First-principles data

Crystal, Symmetry, System, Functional, Remark, Result, experiment
gallium nitride, -, "ε = +2% along [1-100], all other strain components zero", DFT-PBE, without LO-TO splitting, highest zone-center phonon 641 cm-1, "unstrained GaN (P63mc): highest zone-centre phonon = 692 cm⁻¹ (300 K, inelastic x-ray scattering)"
Ba2PSbS6, Fm-3m, -, MACE-MPA-0 (machine-learned potential), -, formation energy -0.86 eV/atom, -
cubic zinc-blende aluminum nitride, -, cell parameters taken from GaN, DFT (LDA), -, electron effective mass 0.37 m_e, -
NbRhBa3O7, "I4mm, #107", ε_biax = +1.2% in the (100) plane, WC, doubtful, density of states within about 0.4 eV of the Fermi level 0.225 states/eV per atom, -
VSrAs2, "I4/mmm, #139", -, DFT-PBEsol, -, formation energy -0.72 eV/atom, -
ordered AlSe0.5S0.5, "P3m1, #156", P = 4.5 GPa, PBE0, -, calculated smallest direct gap 3.741 eV, -
Tl3GeF7, "P4/mbm, #127", ε_biax = +0.8% in the (001) plane, DFT-r2SCAN, -, lattice constant a 8.012 Å; lattice constant c 5.892 Å; density 7.189 g/cm³; mean distance to the nearest neighbour 2.179 Å; shortest distance from Ge to its first shell of neighbours 1.810 Å; longest distance from Ge to its first shell of neighbours 1.811 Å, -
Sn3HfO6, "P4/mmm, #123", P = 4 GPa, DFT-PBEsol, -, change in volume -2.166 %, -
ordered Cd0.5Zn0.5C2N2S2, "I-4, #82", -, DFT-PBEsol, -, hole mass (harmonic mean over directions) 4.000 m_e, -
CSi11, "P3m1, #156", -, DFT-PBEsol, -, volume 18.4 Å³/atom, -
Ru4GeSi3, R3, +2% biaxial strain in the (0001) plane, DFT-PBEsol, -, lowest optical phonon at the zone centre (negative if imaginary) 142.8 cm⁻¹, -
PdPtSi2, "Pmn2_1, #31", -, DFT (LDA), doubtful: it includes the strain energy of another functional's geometry, energy relative to the P21/m order 2.916 meV/atom, -
B2 AlIr, "Pm-3m, #221", -, SevenNet-l3i5 (machine-learned potential), -, bulk modulus 237 GPa, -
ZnBeMg2Te4, "R3m, #160", -, DFT-PBE, -, calculated band gap 1.72 eV, -
palladium, -, -, PBE+SOC, -, density of states within about 0.2 eV of the Fermi level 2.046 states/eV per atom; mean Fermi velocity 2.897 10⁵ m/s, -
VCaSi2, "Pnma, #62", -, DFT-PBE, -, lattice constant a 7.683 Å; lattice constant b 3.717 Å; lattice constant c 10.26 Å, -